Computed values

Task: estimate the r²SCAN result for Ga (Fm-3m).
Answer: calculated density 6.45 g/cm^3 and DOS(EF) 0.38 per eV per atom
When Ga (complex, Cmce) is measured, the density is 5.91 g/cm³ (298 K).

Q: What does scattering in proportion to the density of states in r2SCAN give for K2CdSn intermetallic (Cmcm) (temperature: 300, doping: 20)?
A: The Seebeck coefficient α with DOS-proportional scattering at an n-type carrier density of 10²⁰ cm⁻³ and 300 K is -58 μV K⁻¹ and the Seebeck coefficient at room temperature and a hole concentration of 10²⁰ cm⁻³ (scattering rate proportional to the DOS) is 61 μV K⁻¹.

Task: estimate the PBEsol result for Sr2Au9 intermetallic (Pmmm).
Answer: magnetization M 0.00 μB per atom

Q: What does r²SCAN give for Ag3NbSbO2(PO4)3 (Cc)?
A: The magnetization M is 0.00 μB per atom.

Q: What does HSE06 give for CaCl2 (calcium dichloride) (Fm-3m)?
A: The theoretical smallest direct band-gap energy Eg,dir is 6.27 eV.
In the lab, CaCl2 (Pnnm) shows a band gap of 10.5 eV (single crystal, XPS and quantum yield).

Task: estimate the r²SCAN result for CaAl2S4 (calcium thioaluminate) (I-4).
Answer: clamped-ion dielectric permittivity ε(∞) 4.33, frequency of the lowest Γ-point optical mode 100 cm^-1 and frequency of the highest optical mode at the Γ point (LO–TO splitting included) 532 cm^-1

Task: estimate the r²SCAN result for RhAsS (P213).
Answer: static relative permittivity 20.2

Task: estimate the PBEsol against the same mixture result for the lead bismuth telluride PbBiTe (P3m1) (compare: mixture).
Answer: PBEsol decomposition energy ΔE_decomp (compound minus competing-phase mixture) 252 meV/atom

Task: estimate the r²SCAN result for PdHg2 intermetallic (Fm-3m).
Answer: calculated density 12.69 g/cm^3, E_coh 1.75 eV per atom and DOS(EF) 0.307 per eV per atom

Task: estimate the r2SCAN+rVV10 result for CaAl4O7 (C2/c).
Answer: magnetization M 0.00 μB per atom

Task: estimate the r2SCAN+rVV10 result for stibiotantalite (TaSbO4).
Answer: V/N 13.3 Å^3/atom
Measurements on TaSbO4 (Pnna) find a volume of 13.37 Å³/atom (diffraction).

Task: estimate the G₀W₀@r2SCAN, before the exciton result for LiBeB4N5 (Cmcm).
Answer: theoretical fundamental gap from G0W0 without electron–hole interaction 6.09 eV

Task: estimate the r²SCAN result for NaAlO2 (sodium metaaluminate) (P4/nmm).
Answer: theoretical smallest direct band-gap energy Eg,dir 4.28 eV

Q: What does HSE06 give for cubic perovskite cesium magnesium trichloride?
A: The theoretical smallest direct band-gap energy Eg,dir is 5.73 eV.
Experiment gives CsMgCl3 (P63/mmc) a band gap of 8.5 eV.

Task: estimate the PBEsol with the coupling to phonons result for CaYSn6 intermetallic (Fm-3m).
Answer: linear specific heat coefficient 15.57 mJ/(mol K²)

Q: What does r²SCAN give for Al2BP3O12 (P1)?
A: The ΔHf is -2.71 eV per atom.

Task: estimate the r2SCAN+rVV10 result for ZnBr2 (zinc dibromide) (R-3m).
Answer: theoretical band gap Eg 3.64 eV

Task: estimate the HSE06 result for Sr2LuSbO6 (P21/c).
Answer: theoretical band gap Eg 5.58 eV

Task: estimate the r²SCAN result for AgNbO3 (silver niobium oxide) (R-3c).
Answer: magnetization M 0.00 μB per atom

Task: estimate the r²SCAN result for zircon-type ScVO4 (I41/amd).
Answer: clamped-ion dielectric permittivity ε(∞) 4.67

Task: estimate the r2SCAN+rVV10 result for the cesium tungsten oxide CsW3O9 (P6/mmm).
Answer: magnetization M 0.00 μB per atom

Q: What does r2SCAN, of the electrons alone, at long wavelengths give for stannite-type Cu2ZnSiTe4?
A: The birefringence δ is 0.141 and the n is 3.336.

Q: What does r2SCAN+rVV10 give for Pt6HgIn5 intermetallic (P-6m2)?
A: The ΔHf is -0.51 eV per atom.

Task: estimate the r2SCAN+rVV10 result for Pb2ZrTiO6 (P4mm).
Answer: ΔHf -2.68 eV per atom

Task: estimate the PBE0 result for V2O5 (vanadia) (Pmmn).
Answer: magnetization M 0.00 μB per atom

Q: What does r²SCAN give for the yttrium germanide Y5Ge3 (P63/mcm)?
A: The magnetization M is 0.00 μB per atom.

Q: What does anisotropic Eliashberg theory in PBEsol give for PtCuBe4 intermetallic (F-43m)?
A: The superconducting transition temperature from anisotropic Eliashberg theory is 0.0 K.

Q: What does HSE06 give for the thallium copper magnesium telluride TlCuMgTe2 (I-4m2)?
A: The theoretical band gap Eg is 1.29 eV.

Task: estimate the r2SCAN, of the electrons alone, at long wavelengths result for NaGeP (R3m).
Answer: birefringence δ 0.667 and n 2.983

Task: estimate the r²SCAN result for La3GaO6 (Cmc21).
Answer: ε∞ (r2SCAN) 4.03

Q: What does r²SCAN give for the iron nickel silicide FeNiSi2 (P21)?
A: The calculated density is 6.59 g/cm^3, the ΔE vs. competing phases is -12 meV/atom and the DOS(EF) is 0.05 per eV per atom.

Task: estimate the DD-r2SCANH with spin-orbit coupling result for tetragonal scheelite bismuth orthovanadate.
Answer: DD-r2SCANH minimum direct gap minus fundamental gap 0.09 eV